In experiments on Tl6SeI4 (P4/mnc), the band gap is 1.86 eV (tetragonal, direct). When Tl$_6$SeI$_4$ (space group P4/mnc, tetragonal) (lattice parameters and atomic positions from r2SCAN+rVV10) is calculated with B3LYP (remark: it relaxed far from the starting structure), the theoretical minimum vertical gap between the valence and conduction bands is 2.39 eV.

We ran vdW-DF-cx on CuSO4·5H2O (space group P-1) and found that its Cu spin moment is 0.69 μB.

When Gd(NO$_3$)(OH)$_2$ (space group P2$_1$, monoclinic) is calculated with optB88-vdW, the Gd spin moment is 6.84 μB.

When BaB$_6$ (space group Pm$\bar{3}$m, cubic) is calculated with revTPSS, the elastic modulus C$_{33}$ is 396 GPa, the elastic modulus C$_{44}$ is 112 GPa and the elastic modulus C$_{66}$ is 112 GPa.

Experiment gives As2Te3 (C2/m) a band gap of 1.0 eV (298 K). We ran HSEsol on α-As2Te3 (space group C2/m) and found that its theoretical minimum vertical gap between the valence and conduction bands is 0.82 eV.

In experiments on MgFe2O4 (alloy, Fd-3m), the shear modulus is 80.1 GPa (ultrasonics at 300 MPa). When inverse spinel MgFe$_2$O$_4$ (space group Imma, orthorhombic) is calculated with BLYP, the G$_{iso}$ is 70.5 GPa, the Young's modulus (isotropic average) is 183 GPa and the isotropic Poisson's ratio is 0.295.

Experiment gives C (P63/mmc) a volume of 8.82 Å³/atom (diffraction). When 2H graphite (C) is calculated with r2SCANh, the atomic volume is 9.2 Å³/atom.

Measurements on CaC2 (I4/mmm) find a = 3.87, c = 6.37 Å (C11, CaC2 type, form stable below 480 C). When CaC$_2$ (space group I4/mmm, tetragonal) is calculated with DFT-PBEsol, the lattice parameter along the a axis is 3.820 Å and the lattice parameter c is 6.338 Å.

We ran r2SCANh on Sr$_4$V$_2$O$_4$(Se$_2$O$_5$)(SeO$_3$)$_4$ (space group Fdd2, orthorhombic) and found that its ΔH$_f$ is -1.92 eV/atom.

Measurements on Y3Fe5O12 (Ia-3d) find an electronic permittivity of 5 (garnet, approximate value). We ran DFT-HSE06 on yttrium iron garnet (Y$_3$Fe$_5$O$_{12}$) (at the r2SCAN-D3 optimized geometry) (remark: on the structure from r²SCAN+D3) and found that its high-frequency dielectric constant is 4.61.

We ran G0W0 from r2SCAN on K$_3$Ta$_2$AsSe$_{11}$ (space group Cc, monoclinic) (lattice parameters and atomic positions from r2SCAN+rVV10) and found that its theoretical energy gap is 2.33 eV.

We ran SCAN on B2 YAu (space group Pm$\bar{3}$m, cubic) and found that its ΔH$_f$ is -1.11 eV/atom.

When LiSrBO$_3$ (space group P2$_1$/c, monoclinic) (geometry optimized with r2SCAN) is calculated with r2SCANh, the theoretical minimum vertical gap between the valence and conduction bands is 6.27 eV.

As measured, Ni2TiSn (Fm-3m) has a volume of 14.11 Å³/atom (diffraction). When full-Heusler Ni$_2$TiSn is calculated with vdW-DF3-opt2, the atomic volume is 14.0 Å³/atom.

Experimentally, Pd2Ga (Pnma) has a volume of 14.54 Å³/atom (diffraction). We ran rev-vdW-DF2 on Pd$_2$Ga (space group Pnma, orthorhombic) and found that its atomic volume is 14.8 Å³/atom.

We ran DFT (LDA) on Ni3Sn-type LaAl$_3$ (space group P6$_3$/mmc, hexagonal) and found that its atomic volume is 21.2 Å³/atom.

Experimentally, HfAl3 (I4/mmm) has a formation enthalpy of -148 kJ/mol, or -0.384 eV per atom (give or take 0.021, at 300 K, by direct drop calorimetry). When D023 HfAl3 (space group I4/mmm) is calculated with optB86b-vdW, the ΔH$_f$ is -0.41 eV/atom.

When MgIn$_2$S$_4$ (space group Imma, orthorhombic) is calculated with revPBE+D3, the lattice parameter along the a axis is 7.614 Å, the unit cell dimension b is 7.518 Å and the lattice parameter c is 10.659 Å.

When Mo3Sb7 (Im-3m) is measured, the Debye temperature is 283 K (polycrystal, calorimetric, relaxation calorimetry). We ran AM05 on Ir3Ge7-type Mo$_3$Sb$_7$ and found that its longitudinal acoustic velocity (v$_L$) is 4.80 km/s, its transverse speed of sound is 2.61 km/s and its T$_{Debye}$ is 311 K.

In experiments on Ta3N5 (Cmcm), the volume is 12.73 Å³/atom (diffraction). When Ta$_3$N$_5$ (space group Cmcm, orthorhombic) is calculated with optB88-vdW, the atomic volume is 13.0 Å³/atom.

As measured, CaTa4O11 (P6322) has a band gap of 4.5 eV (optical transmission). We ran DFT-HSE06 on CaTa$_4$O$_{11}$ (space group P6$_3$22, hexagonal) and found that its theoretical minimum vertical gap between the valence and conduction bands is 5.23 eV.

When SmCrO3 (space group Pnma) is calculated with vdW-DF-cx (remark: 4f moments left out), the Cr spin moment is 2.21 μB.

When L21 Ru$_2$MnSi is calculated with MACE-MPA-0 (a learned potential that was trained on PBE), at its own relaxed structure and not DFT's, the ΔH$_f$ is -0.46 eV/atom.

Experimentally, TeO2 (P41212) has an electronic permittivity of 5.38 (alpha, tetragonal paratellurite, single crystal, along c, 300 K, FT-IR reflectance). When alpha-TeO$_2$ (crystal structure from r2SCAN with D4 dispersion) is calculated with DFT-r2SCAN, the high-frequency dielectric constant is 5.11.

In the lab, Ti4O7 (P-1) shows a volume of 10.56 Å³/atom (diffraction). We ran DFT-r2SCAN on Ti4O7 (space group P-1) and found that its atomic volume is 10.6 Å³/atom.

In the lab, HgSO4 (Pmn21) shows a volume of 12.59 Å³/atom (diffraction). When HgSO$_4$ (space group Pmn2$_1$, orthorhombic) is calculated with r2SCANh, the atomic volume is 12.7 Å³/atom.

Experiment gives BaFe2Se3 (Pnma) a Debye temperature of 183 K (polycrystal, calorimetric, T^3 term of a T^3 + T^5 fit to low-temperature heat capacity). We ran r2SCAN+rVV10 on BaFe2Se3 (space group Pnma) and found that its longitudinal acoustic velocity (v$_L$) is 3.51 km/s, its transverse speed of sound is 1.93 km/s and its T$_{Debye}$ is 218 K.

Experiment gives NbN (Fm-3m) a volume of 10.57 Å³/atom (diffraction). We ran optB88-vdW on cubic NbN and found that its atomic volume is 10.8 Å³/atom.

In experiments on Er3Al5O12 (Ia-3d), the Debye temperature is 630 K. We ran vdW-DF-cx on Er$_3$Al$_5$O$_{12}$ (space group Ia$\bar{3}$d, cubic) and found that its longitudinal acoustic velocity (v$_L$) is 7.18 km/s, its transverse speed of sound is 4.12 km/s and its T$_{Debye}$ is 619 K.

When Ti3O5(OH)2 (C2/m) is measured, the volume is 11.31 Å³/atom (300 K, diffraction). We ran BLYP on Ti$_3$O$_5$(OH)$_2$ (space group C2/m, monoclinic) and found that its atomic volume is 12.5 Å³/atom.

When RhSn$_2$ (space group I4/mcm, tetragonal) is calculated with rVV10, the ΔH$_f$ is -0.33 eV/atom.

When bcc Cr is calculated with DFT-PBEsol, the net spin moment is 0.00 μB/atom.